DFT results

Task: estimate the hybrid DFT (HSE06) result for Li3NbS2Se2 [Cmm2, #35].
Answer: a-axis lattice constant 8.510 Å, unit cell dimension b 8.941 Å, cell parameter along the c axis 6.174 Å, density 2.374 g/cm³ and nearest-neighbor distance averaged over all atoms 2.384 Å

Task: estimate the hybrid DFT (HSE06) result for Ir5MoRuTa [Pmm2, #25].
Answer: electronic density of states near the Fermi level (within about 0.2 eV) 0.276 states/eV per atom

Q: What does rev-vdW-DF2 give for 3R-MoSe2 [R3m] (-2% uniaxial strain along [0001])?
A: The average electron effective mass is 0.59 mₑ.
Experiment gives MoSe2 (1H monolayer, P63/mmc) an electron mass of 0.8 m_e (monolayer, temperature dependence of Shubnikov-de Haas oscillation amplitude).

Q: What does PET-OMat-S (machine-learned potential) give for In5Ti3 [Pmmm, #47]?
A: The volume is 20.4 Å³ per atom.

Q: What does r²SCAN+D3(BJ) give for C6H6O7 [P212121, #19]?
A: The a-axis lattice constant is 6.205 Å, the unit cell dimension b is 8.445 Å, the cell parameter along the c axis is 13.30 Å, the density is 1.812 g/cm³, the nearest-neighbor distance averaged over all atoms is 1.128 Å and the minimum first-shell coordination distance d_min of O is 0.984 Å.
Experiment gives it a = 6.266, b = 8.659, c = 13.504 Å (292 K, diffraction, on the paper's own axes).

Q: What does hybrid DFT (HSE06) give for As2CrPt3 [Ibam, #72] (remark: not the ground state; doubtful: it includes the strain energy of another functional's geometry)?
A: The enthalpy of formation is -0.17 eV atom⁻¹.

Task: estimate the BEEF-vdW result for Fe5Co6In [Immm] (+1.6% biaxial strain in the (001) plane, other dimensions held).
Answer: electronic density of states near the Fermi level (within about 0.4 eV) 0.775 states/eV per atom, spin polarization around the Fermi energy -58.45 % and maximum atom-resolved spin moment 2.824 μ_B

Task: estimate the SevenNet-l3i5 (machine-learned potential) result for TiPt2Al4 [R-3m] (-0.75% biaxial strain in the (11-20) plane).
Answer: volume 15.8 Å³ per atom

Task: estimate the r²SCAN+SOC result for Br4Cl2Cs2Ir [I4/mmm, #139] (remark: doubtful).
Answer: calculated band gap E_g 0.00 eV

Q: What does rev-vdW-DF2 give for HfO5SeZr [Pm, #6] (uniaxial strain ∥ [010]: -1%)?
A: The volume is 13.4 Å³ per atom.

Q: What does HSEsol give for Hf2O8TaTi [C222, #21] (remark: not the ground state)?
A: The calculated band gap E_g is 1.97 eV.

Q: What does DFT (r2SCAN) give for Ag2O3Si [P212121, #19] (under biaxial strain of -0.75% in the (001) plane)?
A: The a-axis lattice constant is 4.516 Å, the unit cell dimension b is 6.931 Å, the cell parameter along the c axis is 10.28 Å, the density is 6.027 g/cm³, the nearest-neighbor distance averaged over all atoms is 1.820 Å and the minimum first-shell coordination distance d_min of Ag is 2.146 Å.
In the lab, Ag2O3Si (P212121) shows a = 4.527, b = 7.108, c = 9.959 Å (diffraction, on the paper's own axes). In the lab, unstrained Ag2O3Si (orthorhombic, P212121) shows a density of 6070 kg/m³.

Task: estimate the HSEsol result for chalcopyrite AgGaS2 [I-42d, #122] (uniaxial strain ∥ [100]: +2%).
Answer: calculated band gap E_g 2.13 eV
Measurements on unstrained AgGaS2 (I-42d) find a band gap of 2.7 eV (77 K, photoluminescence excitation).

Task: estimate the DFT (PBEsol) result for chalcopyrite CuGaS2.
Answer: volume 18.3 Å³ per atom
In the lab, it shows a volume of 18.75 Å³/atom (diffraction).

Q: What does MACE-MPA-0 (machine-learned potential) give for As3GaIn5Sb3 [Cm, #8]?
A: The VRH shear modulus G is 19.30 GPa, the isotropic Young's modulus in the Voigt–Reuss–Hill (VRH) scheme is 50.67 GPa, the ν_H is 0.313, the empirical Vickers hardness estimate is 2.914 GPa, the longitudinal wave velocity of the polycrystalline aggregate is 3.636 km s⁻¹ and the polycrystalline transverse sound velocity is 1.898 km s⁻¹.

Q: What does DFT (PBEsol) give for Fe2IrZn [Cmmm, #65] (magnetic configuration: parallel)?
A: The calculated band gap E_g is 0.00 eV.

Task: estimate the HSE03 result for CoSnAl2 [Cmcm] (on the lattice of CoGaAl2).
Answer: electronic density of states near the Fermi level (within about 0.2 eV) 0.281 states/eV per atom

Task: estimate the PET-OMat-S (machine-learned potential) result for AgAu4Sn3Sr2 [P-4m2, #115] (under biaxial strain of -1% in the (001) plane).
Answer: volume 25.2 Å³ per atom

Q: What does hybrid DFT (HSE06) give for Co4Nb5W [P4/mmm, #123]?
A: The calculated band gap E_g is 0.00 eV.

Q: What does hybrid DFT (HSE06) give for Ca4O6Ru [R-3c, #167] (uniaxial strain ∥ [0001]: -0.8%)?
A: The calculated band gap E_g is 1.52 eV.

Q: What does hybrid DFT (HSE06) give for Ag2Al2S2SeTe [P1, #1] (ordered, space group P1, 50% unlike pairs)?
A: The volume is 24.4 Å³ per atom.

Task: estimate the PET-OMat-S (machine-learned potential) result for MoO2PSr [P4/mmm, #123] (4 GPa).
Answer: volume 15.9 Å³ per atom

Q: What does HSE12 give for Br5CuLi4 [R3m, #160]?
A: The calculated direct gap E_g,dir is 3.847 eV.

Task: estimate the DFT (r2SCAN) result for Cu5NiPt4 [P4/mmm, #123] (under biaxial strain of -1% in the (001) plane).
Answer: a-axis lattice constant 2.721 Å, cell parameter along the c axis 17.54 Å, density 14.80 g/cm³, nearest-neighbor distance averaged over all atoms 2.584 Å, minimum first-shell coordination distance d_min of Cu 2.456 Å and longest Cu bond length in the first coordination shell 3.054 Å

Task: estimate the EV93 result for α-MnMoO4-type CrO4V [C2/m, #12].
Answer: maximum atom-resolved spin moment 2.734 μ_B
In experiments on CrO4V (Cmcm), the ordered moment is 2.1 μB (for Cr, 4.2 K).

Q: What does PET-OMAD-S (machine-learned potential) give for AlMg2Y [Fm-3m, #225]?
A: The VRH shear modulus G is 15.30 GPa, the isotropic Young's modulus in the Voigt–Reuss–Hill (VRH) scheme is 41.39 GPa, the c11 is 52.40 GPa, the c12 is 43.91 GPa, the c44 is 33.34 GPa and the ν_H is 0.352.

Task: estimate the DFT (PBEsol) result for BaMgNi5P2 [P4/mmm, #123] (uniaxial strain ∥ [110]: -0.5%).
Answer: volume 15.1 Å³ per atom

Task: estimate the hybrid DFT (HSE06) result for Mn4Fe5Si3 [Imm2].
Answer: volume 12.7 Å³ per atom

Task: estimate the DFT (LDA) result for TaTi3 [I4/mmm, #139].
Answer: electronic density of states near the Fermi level (within about 0.2 eV) 1.651 states/eV per atom and mean magnitude of the group velocity on the Fermi surface 2.923 10⁵ m/s

Q: What does DFT (r2SCAN) give for Yb2Eu2Bi2O [I4/mmm] (remark: doubtful: the average over energy may be far from the value at the Fermi level itself, and can even change the other way)?
A: The electronic density of states near the Fermi level (within about 0.2 eV) is 0.536 states/eV per atom.

Task: estimate the DFT (r2SCAN) result for CoPtSi2 [Pmc21, #26].
Answer: volume 13.2 Å³ per atom

Q: What does DFT (r2SCAN) give for CsLaSe2 [R-3m, #166]?
A: The calculated direct gap E_g,dir is 2.834 eV.